## TmPt2 [Fd-3m]
SCAN results
lattice parameter a: 7.513 angstrom
observed: a = 7.556 Å (diffraction)

## Cr2GeC MAX phase [P6_3/mmc, hexagonal]
MS2 results
G (polycrystalline average): 95.5 GPa
tensile modulus (isotropic): 241 GPa
isotropic Poisson's ratio: 0.261
single-crystal elastic constant C11: 276 GPa
single-crystal elastic constant C12: 115 GPa
single-crystal elastic constant C13: 108 GPa
observed: shear modulus 80 GPa (ultrasound), Young's modulus 208 GPa (211 MAX phase), Poisson's ratio 0.29 (211 MAX phase)

## Eu3Sb4S9 [Pnma]
DFT-LDA results
mean atomic volume: 22.3 Å3/atom
observed: volume 24.77 Å³/atom (diffraction)

## tetragonal ThOTe [P4/nmm, tetragonal]
vdW-DF-cx results
mean atomic volume: 21.2 Å3/atom
observed: volume 21.47 Å³/atom (diffraction)

## ferroelectric LiNbO3 [R3c, rhombohedral]
DFT-LDA results
formation enthalpy: -2.88 eV/atom
observed: formation enthalpy -1365.2 kJ/mol (hexagonal, 298 K)

## AlB2-type TaB2 [P6/mmm]
r²SCAN results
formation enthalpy: -0.68 eV/atom
observed: formation enthalpy -194.7 kJ/mol (298 K, calorimetry)

## YbFe2O4 [R-3m]
revPBE results
magnetic moment per atom: 0.07 μB per atom

## tetragonal BaMn2As2 [I4/mmm, tetragonal]
GGA-PBE results
spin magnetic moment of Mn: 3.38 μB
observed: ordered moment 3.88 μB (tetragonal ThCr2Si2-type, for Mn, 10 K, neutron powder diffraction)

## ThSi2-type BaGe2
r2SCAN+rVV10 results
lattice parameter a: 4.761 angstrom
unit-cell parameter c: 14.657 angstrom
observed: a = 4.755, c = 14.73 Å (alpha-ThSi2 type, high-pressure phase, X-ray diffraction)

## hercynite (FeAl2O4)
B3LYP results
lattice parameter a: 8.192 angstrom
observed: a = 8.1 Å (spinel, 298 K)

## cubic Mg3Al2Si3O12 [Ia-3d, cubic]
GGA-PBEsol results
G (polycrystalline average): 88.0 GPa
tensile modulus (isotropic): 224 GPa
isotropic Poisson's ratio: 0.275
single-crystal elastic constant C11: 285 GPa
single-crystal elastic constant C12: 107 GPa
single-crystal elastic constant C13: 107 GPa
observed: shear modulus 89.6 GPa (pyrope), Poisson's ratio 0.274 (295 K, Voigt-Reuss-Hill average of measured elastic constants), C11 296 GPa (pyrope, single crystal, 298 K, adiabatic), C12 117 GPa (pyrope, garnet, single crystal, 298 K)

## Ba5Nb4O15 [P-3m1]
r²SCAN results
cohesive energy: 6.46 eV/atom